Computed values

Q: What does N12 give for the Ni_{Rh} defect (site 2 of 2) in InRh₃ (I4/mmm) (16.7% Ni doping)?
A: The D(E) averaged from about 0.4 eV below to about 0.4 eV above E_F is 1.136 states/eV per atom, the spin polarization near the Fermi level is 0.18 %, the total spin moment m_s of the cell is 0.587 μ_B and the highest spin magnetic moment among all atomic sites is 0.164 μ_B.

Q: What does PBEsol give for ZnK₂Rb₂P₂ (R3m)?
A: The mean atomic volume is 35.3 Å^3/atom.

Q: What does PBEsol give for the (100) surface of MgSbSe2I (C2/m) (13.2 Å film)?
A: The specific surface energy is 0.25 J m⁻².

Q: What does LDA give for a (010) slab of Al₃B₂P₄As (Cm) (3.6 Å thick layer)?
A: The conduction band minimum below the vacuum level is 4.08 eV.

Task: estimate the vdW-DF-C09 result for Zr substituting for Al (site 2 of 3) in FeAl6 (Cmcm) (1 in 24) (remark: doubtful: it includes the strain energy of another functional's geometry).
Answer: substitutional energy -0.43 eV

Q: What does PBEsol give for the Sn_{Sb} defect (next to 5 In and 1 Sb) in In₃AsSb₂ (C2/m) (site fraction 1/8)?
A: The D(E) averaged from about 0.4 eV below to about 0.4 eV above E_F is 0.379 states/eV per atom.

Task: estimate the OFR2 result for a neutral vanadium-on-Fe antisite defect in AuFe₄V (F4̄3m) (24 atoms per supercell) (remark: doubtful).
Answer: D(E) averaged from about 0.4 eV below to about 0.4 eV above E_F 0.647 states/eV per atom, spin polarization near the Fermi level -10.28 %, total spin moment m_s of the cell 21.81 μ_B and highest spin magnetic moment among all atomic sites 2.121 μ_B

Task: estimate the r2SCAN+rVV10 result for the Pb_{Sn} defect in Sn₄Ru₄Sr₃ (I4̄3m) (12.5% Pb doping).
Answer: D(E) averaged from about 0.4 eV below to about 0.4 eV above E_F 0.647 states/eV per atom

Task: estimate the PET-OMAD-S (machine-learned potential) result for W₄Ti₃ (R3̄m).
Answer: mean atomic volume 15.7 Å^3/atom

Task: estimate the PBEsol+DMFT result for RhIr₂Cr (Ama2).
Answer: largest screened d-shell local moment in the paramagnetic phase 0.650 μ_B, maximum equal-time d-shell moment 2.196 μ_B and quasi-particle mass in units of the bare band mass 1.344

Q: What does optB86b-vdW give for an atomically thin sheet of VMoSe₂Te₂ (Pm) (3-layer stack)?
A: The D(E) averaged from about 0.2 eV below to about 0.2 eV above E_F is 0.672 states/eV per atom, the spin polarization near the Fermi level is -17.64 % and the highest spin magnetic moment among all atomic sites is 0.594 μ_B.

Task: estimate the PBEsol result for a neutral Ni vacancy (site 3 of 4) in TiNi9Sb2 (P4/mmm) (48-atom cell).
Answer: D(E) averaged from about 0.4 eV below to about 0.4 eV above E_F 0.647 states/eV per atom

Q: What does LDA give for a (111) slab of RuCa₂H₆ (Fm3̄m) (4.1 Å thick layer)?
A: The IP is 3.85 eV.

Q: What does r2SCAN+D3(BJ) give for InGaSe2 (R3m)?
A: The a-axis length is 3.885 Å and the c-axis length is 49.46 Å.

Task: estimate the PBEsol result for a (110) slab of MnP-type NiGe (4.3 Å thick layer).
Answer: mean distance to the closest neighbouring atom 2.367 Å, separation of the film's two opposite outermost atomic planes 3.166 Å and shortest nearest-neighbor distance 2.342 Å

Q: What does LDA give for a (101̄0) slab of RhMg₂Si (P6₃/mmc) (10.8 Å thick layer) (remark: doubtful: it includes the strain energy of another functional's geometry)?
A: The specific surface energy is 1.86 J m⁻².

Q: What does r2SCAN give for a neutral Co-on-Mn antisite in Mn2IrCo3Ga2 (P-4m2) (32-atom cell)?
A: The average displacement of first-nearest-neighbor atoms away from the defect site is -0.013 Å and the maximum change in position of a host atom is 0.055 Å.

Q: What does PBEsol give for NbRb₂I₆ (Fm3̄m)?
A: The calculated bandgap is 0.00 eV.

Measurements on KTaO3 (Pm-3m) find a volume of 12.69 Å³/atom (298 K, diffraction).
Q: What does r2SCAN give for KTaO3 (C2/c)?
A: The mean atomic volume is 16.1 Å^3/atom.

Q: What does HSE06 give for a (101)-oriented film of Ga₃Nb₅ (t ≈ 11 Å, outermost Nb atoms replaced with Ta)?
A: The work function Φ is 4.17 eV.

Task: estimate the EAM (force field) result for Cu₂Ni₃Co₂ (I4mm).
Answer: shear modulus (VRH average) 69.74 GPa, Hill Young's modulus E_H 181.4 GPa, elastic tensor component C11 276.5 GPa, elastic tensor component C12 61.85 GPa, elastic tensor component C13 124.7 GPa and elastic tensor component C33 192.8 GPa

Task: estimate the r2SCAN result for the Cd_{Ga} defect (9-fold site) in Ga₄Au₆Sr (P6̄m2) (site fraction 1/12).
Answer: substitutional energy 0.17 eV

Task: estimate the r2SCAN result for Au₂Ba₅O₈ (I4/mmm).
Answer: electron band mass 0.58 m_e

Task: estimate the r2SCAN result for a (100) slab of GaRb₄I₅ (I4) (5.6 Å thick layer).
Answer: specific surface energy 0.13 J m⁻²